First-principles data

Within LDA, Cr3Si-type Nb₃Si (remark: doubtful: it includes the strain energy of another functional's geometry) is found to have a ΔEf of -0.4 eV per atom.

NiAs-type vanadium phosphide was studied in PET-MAD-S 1.6 (machine-learned potential), where its ΔEf equals -0.9 eV per atom. In the lab, it shows a formation enthalpy of -255.2 kJ/mol (298 K, relative to red phosphorus).

TiTaAl₂ (#123) was studied in PET-MAD-S 1.6 (machine-learned potential), where its ΔEf equals -0.4 eV per atom.

Within PBEsol, Al₄PAs₃ (#160) is found to have a ΔEf of -0.5 eV per atom.

Within PBE, Na₇LiO₄ (#215) is found to have a ΔEf of -1.3 eV per atom.

LuTiRu2 (Fm-3m) was studied in vdW-DF (remark: doubtful: it includes the strain energy of another functional's geometry), where its ΔEf equals -0.5 eV per atom.

Within r2SCAN, Cd₂ZnSeTe₂ (#119) is found to have a ΔEf of -0.6 eV per atom.

Within WC, NiCu2Al (F-43m) is found to have a ΔEf of -0.3 eV per atom.

LiBaBi (P63/mmc) was studied in PBEsol, where its ΔEf equals -0.9 eV per atom.

TaSiC₂ (#115) was studied in PBEsol, where its ΔEf equals 0.2 eV per atom.

B20 PtAl (#198) was studied in PBEsol, where its ΔEf equals -1.1 eV per atom. Experimentally, it has a formation enthalpy of -199.9 kJ/mol (quoted from the de Boer and Pretorius compilations).

Within PET-MAD-S 1.6 (machine-learned potential), AuPd2InSn2 (P-3m1) is found to have a ΔEf of -0.3 eV per atom.

Within PBEsol, TaSiAs (#129) is found to have a ΔEf of -0.6 eV per atom.

Within PBE, Ru₃Pd (#221) is found to have a ΔEf of 0.2 eV per atom.

Within PET-OMAD-S (machine-learned potential), Au2CuIn (P3m1) is found to have a ΔEf of 0.1 eV per atom.

InBPSb (R3m) was studied in PBEsol, where its ΔEf equals 0.1 eV per atom.

Within r2SCAN+rVV10, CaC2-type lanthanum dicarbide is found to have a ΔEf of -0.4 eV per atom. Experiment gives it a formation enthalpy of -17 kcal/mol, or -0.246 eV/atom (298 K).

MgSnO₂ (#115) was studied in SCAN (remark: doubtful: it includes the strain energy of another functional's geometry), where its ΔEf equals -1.8 eV per atom.

Within LDA, tantalum nitride (#189) (remark: doubtful: it includes the strain energy of another functional's geometry) is found to have a ΔEf of -1.6 eV per atom. In the lab, TaN (phase not stated) shows a formation enthalpy of -58.2 kcal/mol (298 K).

SiPt (#51) was studied in PBEsol, where its ΔEf equals -0.3 eV per atom. As measured, SiPt (Pnma) has a formation enthalpy of -120 kJ/mol, or -0.62 eV/atom (298.15 K).

Al₂PSb (#115) was studied in PBEsol, where its ΔEf equals -0.3 eV per atom.

Within revPBE, cubic Laves phase CaPt₂ is found to have a ΔEf of -0.9 eV per atom.

Within TPSS, BeTaSi (#194) (remark: doubtful: it includes the strain energy of another functional's geometry) is found to have a ΔEf of -0.3 eV per atom.

Within PET-OMat-S (machine-learned potential), TiNbCN (R3m) is found to have a ΔEf of -1.1 eV per atom.

Within PET-OMat-S (machine-learned potential), WTaN₂ (#156) is found to have a ΔEf of -0.4 eV per atom.

D022-TiGa₃ was studied in PBEsol, where its ΔEf equals -0.4 eV per atom.

Within r2SCAN, B₂NP (#115) is found to have a ΔEf of -0.4 eV per atom.

AlCu₃ (#187) was studied in PBEsol, where its ΔEf equals -0.1 eV per atom. In the lab, AlCu3 (phase not stated) shows a formation enthalpy of -0.182 eV/atom (298 K).

Within PET-OMat-S (machine-learned potential), cadmium sulfide (#194) is found to have a ΔEf of -0.5 eV per atom. In the lab, CdS (P63mc) shows a formation enthalpy of -161.9 kJ/mol (single crystal, 298 K).

NbZn₂ (#227) was studied in PET-MAD-S 1.6 (machine-learned potential), where its ΔEf equals -0.3 eV per atom.

Within PET-OMAD-S (machine-learned potential), CsRb₃Br₄ (#221) is found to have a ΔEf of -1.8 eV per atom.

TaMoN (#129) was studied in r2SCAN (remark: doubtful: it includes the strain energy of another functional's geometry), where its ΔEf equals -0.9 eV per atom.